First-principles data

At the HSE06 hybrid DFT level, TlAs<sub>3</sub>O<sub>8</sub> [C2/c] shows a magnetic moment of 0.00 μB per atom.
According to r2SCAN+rVV10, a (21-34)-oriented Sc<sub>3</sub>GaO<sub>6</sub> surface [R-3] has a semilocal electron affinity of 1.42 eV and a semilocal ionisation energy of 6.39 eV.
According to r2SCAN meta-GGA, Mg<sub>2</sub>Pt<sub>3</sub>Ga [R-3m] has a shear modulus of 68 GPa and a Young's modulus of 178 GPa.
At the r2SCANh level, Ag<sub>3</sub>PSe<sub>4</sub> [Pmn2<sub>1</sub>] shows a calculated band gap of 1.46 eV.
According to r2SCAN meta-GGA, the (011) surface of RhGe [Pnma] (remark: on (011), with the saddle 0.02 eV below the gas) has a barrier to splitting gaseous H2 in r2SCAN of 0 eV.
At the r2SCAN meta-GGA level, a (001)-oriented Ca<sub>3</sub>Al<sub>2</sub>Ge<sub>2</sub> surface [Immm] shows a work function of 2.12 eV.
According to r2SCAN meta-GGA, Dy<sub>5</sub>BS<sub>4</sub> [I4/m] has a density of 7.62 g/cm³, an energy above competing phases of 7 meV/atom and a states at Fermi level of 0.26 per eV per atom.
According to r2SCAN, against HSE06's band edges, a Sn substitutional on Te in Bi<sub>2</sub>TeO<sub>6</sub> [Cmce] has a defect's deepest level, from the nearer band edge of 0.70 eV.
According to r2SCAN meta-GGA, Si2ON2 [Cmc21] has a shear modulus of 102 GPa and a Young's modulus of 244 GPa. Experiment gives it a shear modulus of 90.6 GPa (polycrystal, 100% dense, ultrasonic pulse-echo overlap and resonance) and a Young's modulus of 220 GPa (ceramic, hot-pressed).
At the r2SCAN meta-GGA level, a (100)-oriented ZrPd<sub>2</sub>Zn surface [Pmmn] shows a work function of 4.24 eV.
At the r2SCAN meta-GGA level, H at an interstitial site in Y<sub>2</sub>PtGe [P2<sub>1</sub>/m] shows a binding energy of one added H atom of 0.22 eV, a volume that one added H atom takes up of -0.4 Å³ and a change of the cell's net moment with one H atom added of 0.00 μB.
According to r2SCAN meta-GGA, Ca3IrZn2 [Pnma] has a magnetic moment of 0.00 μB per atom.
At the r2SCAN meta-GGA level, Cu<sub>2</sub>MgO<sub>4</sub> [I4<sub>1</sub>/amd] shows a formation energy of -1.25 eV per atom.
At the r2SCAN meta-GGA level, SrLa<sub>2</sub>O<sub>4</sub> [Pnma] shows a magnetic moment of 0.00 μB per atom.
According to HSE06 hybrid DFT, ScGaN<sub>2</sub> [Pna2<sub>1</sub>] has a calculated least direct gap of 4.57 eV, a calculated band gap with spin-orbit coupling of 4.55 eV, a density of 4.65 g/cm³ and an energy above competing phases of 186 meV/atom.
At the r2SCAN+rVV10 level, KCuZrTe<sub>3</sub> [Cmcm] shows a volume of 29.0 Å³ per atom.